First-principles data

[optB88-vdW] MAX-phase Mo₂GaC, Co-for-Mo substitution, substitution level 1/16 (remark: doubtful: it includes the strain energy of another functional's geometry): substitution energy = 0.50 eV
[mBEEF] Ti₂CuNiAl₁₀ (Pm): density of states within about 0.4 eV of the Fermi level = 0.554 states/eV per atom
[PBEsol+D3] Ga₄Se₃S (Cm), two-dimensional (2D) nanosheet, 1L (remark: doubtful): electron affinity = 3.88 eV
[r2SCAN+D4] BiSbOS₂ (P4/nmm), P-for-S substitution (1-fold site), 5% P substitution (remark: doubtful): calculated widest gap near the Fermi level = 0.385 eV
[SevenNet-l3i5 (machine-learned potential)] Ba₂PbB₆O₁₂ (R-3), neutral B vacancy defect, vs. pure elements, 42 atoms/cell: defect formation energy = 8.80 eV
[r2SCAN meta-GGA] Fe₂Si (P-62m), (10-10) facet, film 11.1 angstroms in thickness: surface energy = 2.26 J/m2
[HSE06 hybrid DFT] GeSi7 (Pmm2), Ga substituting for Si (site 2 of 5), 1 in 28: calculated widest gap near the Fermi level = 0.625 eV, calculated gap between filled and empty levels = 0.000 eV
[HLE17] Ti₂Zn₅Si (Pbam): density of states within about 0.4 eV of the Fermi level = 0.442 states/eV per atom
[r2SCAN meta-GGA] La₃Sn₄Bi (I4/mcm), Ge-for-Bi substitution, substitution level 1/4: substitution energy = 0.09 eV
[HSE06 hybrid DFT] Mg2SiO4 (Cmc21), Na substituting for Si, 1 in 6 (remark: doubtful: it includes the strain energy of another functional's geometry): substitution energy = 10.70 eV
[DFT (PBEsol)] Ni₆InGa (P4/mmm), neutral In-on-Ni antisite defect (next to 4 In and 8 Ni), 32-atom supercell: density of states within about 0.4 eV of the Fermi level = 0.971 states/eV per atom, spin polarisation near the Fermi level = -17.89 %, largest spin moment on one atom = 0.261 μB
[r2SCAN meta-GGA] B2 NiAl (Pm-3m), Ti substituting for Ni, 1 in 16: lattice constant a = 2.887 Å, mean distance from the doped site to its 8 nearest neighbours = 2.607 Å, change in volume per atom = 2.698 %
[DFT (PBEsol)] LaZnIn (P31m): density of states within about 0.4 eV of the Fermi level = 0.689 states/eV per atom
[DFT (PBEsol)] CaNi₄Si₂ (P4₂/mnm): energy of formation = -0.58 eV/atom
[r2SCAN meta-GGA] SrCuZn₃ (C2/c), Ba-for-Sr substitution, substitution level 1/6: lattice constant a = 6.259 Å, lattice constant b = 10.10 Å, lattice constant c = 6.226 Å, mean distance from the doped site to its 17 nearest neighbours = 3.407 Å, change in volume per atom = 1.404 %
[DFT (PBEsol)] LiVO₂ (I4₁/amd), neutral Li vacancy defect, 32-atom supercell: density of states within about 0.4 eV of the Fermi level = 0.504 states/eV per atom, spin polarisation near the Fermi level = 1.20 %, net spin moment of the cell = 0.265 μB, largest spin moment on one atom = 1.163 μB
[DFT-LDA] MgTi2C (R3m), (11-20) surface, 7.7 Å film: density of states within about 0.2 eV of the Fermi level = 0.920 states/eV per atom
[r2SCAN+SOC] Y₂C electride (R-3m) (remark: doubtful: the average over energy may be far from the value at the Fermi level itself, and can even change the other way): density of states within about 0.2 eV of the Fermi level = 0.771 states/eV per atom
[DFT (PBEsol)] Nb₃Mo₄ (R-3), Ta-for-Nb substitution, substitution level 1/12: substitution energy = -0.14 eV
[HSE06 hybrid DFT] In₇P₃AsSb₃ (Cm), Ge-for-P substitution (site 2 of 3), substitution level 1/9: calculated gap between filled and empty levels = 0.000 eV
[v2-sregTM] ErNi₂P₂ (I4/mmm), Zn-for-Ni substitution, 25% Zn substitution: density of states within about 0.4 eV of the Fermi level = 0.941 states/eV per atom, spin polarisation near the Fermi level = -63.63 %, net spin moment of the cell = 5.234 μB, largest spin moment on one atom = 2.702 μB
[DFT (PBEsol)] Mg₂CdHgSe₄ (P3m1), (11-20) facet, film 6.4 angstroms in thickness: calculated band gap = 1.83 eV
[DFT (PBEsol)] Mo₂N₃ (Cm), (010) facet, film 4.3 angstroms in thickness: surface energy = 2.59 J/m2
[DD-RSH-CAM] Na₂Ca₂C₃O₉ (Amm2), Ge-for-C substitution (site 1 of 2), substitution level 1/6: calculated widest gap near the Fermi level = 8.288 eV, calculated gap between filled and empty levels = 8.288 eV; vs experimental value: undoped Na2Ca2C3O9 (Amm2): optical gap 6.05 eV (powder, UV cutoff edge in diffuse reflectance)